Calculated properties

Task: estimate the DFT-PBEsol result for rhombohedral B5P2As2Sb [R3m].
Answer: enthalpy of formation -0.03 eV atom⁻¹

Task: estimate the optB86b-vdW result for rhombohedral InPO2 [R-3m].
Answer: D(E) averaged from about 0.2 eV below to about 0.2 eV above EF 0.185 states/eV per atom and average Fermi velocity 8.808 10⁵ m/s

Q: What does DFT-PBEsol give for monoclinic Cu2CaSiS3Se [Cm]?
A: The volume is 19.9 Å3/atom.

In the lab, unstrained AlAs (sphalerite, F-43m) shows an electronic permittivity of 8.16 (extrapolated to high frequency). In the lab, unstrained AlAs (zincblende, F-43m) shows a refractive index of 3.1 (300 K).
Q: What does AK13 give for zinc-blende AlAs [F-43m] (-1.5% uniaxial strain along [110])?
A: The average high-frequency dielectric constant is 7.347 and the polarization-averaged long-wavelength refractive index is 2.711.

Task: estimate the r2SCANh result for monoclinic CuAgGeS2Te [Cm] (+1.5% biaxial strain in the (010) plane).
Answer: volume 23.4 Å3/atom

In the lab, unstrained BeO (P63mc) shows a band gap of 10.5 eV.
Q: What does r2SCAN50 give for BeO [I4/m] (+3% biaxial strain in the (001) plane)?
A: The theoretical minimum vertical band gap is 11.20 eV.

Task: estimate the r2SCAN+D3(BJ) result for YAgTe2 [P212121].
Answer: theoretical energy band gap 0.90 eV

Experimentally, FePd3 (Pm-3m) has a saturation moment per atom of 1.09 μB (experimental moment per formula unit).
Task: estimate the DFT-PBEsol result for L12 FePd3.
Answer: magnetic moment 1.08 μ_B/atom

Task: estimate the DFT-HSE06 result for monoclinic ordered Mg0.25Zn0.25Cd0.5Te [Pm].
Answer: mh* (harmonic average over directions) 0.327 m0, highest zone-center phonon frequency of the computed cell 257.4 cm⁻¹ and ΔE_mix vs. Pmc21 MgCdTe2 and Pmc21 ZnCdTe2 4.088 meV/atom

Q: What does DFT-r2SCAN give for rhombohedral ScGaO3 [R32] (remark: without LO-TO splitting)?
A: The maximum zone-center phonon frequency (no LO-TO splitting) is 665 cm⁻¹.

As measured, unstrained AgF (phase not stated) has a band gap of 2.8 eV (single crystal, indirect).
Task: estimate the r2SCAN+rVV10 result for tetragonal AgF [I4/mmm] (on the lattice of HgF) (remark: doubtful: the gap is so narrow that the bands may be crossed or inverted).
Answer: theoretical energy band gap 0.13 eV

Experimentally, BAs (F-43m) has a highest zone-centre phonon of 698 cm⁻¹ (zinc blende, single crystal, 294 K, Raman spectroscopy).
Q: What does GFN1-xTB (tight binding) give for cubic BAs [F-43m] (remark: without LO-TO splitting)?
A: The maximum zone-center phonon frequency (no LO-TO splitting) is 703 cm⁻¹.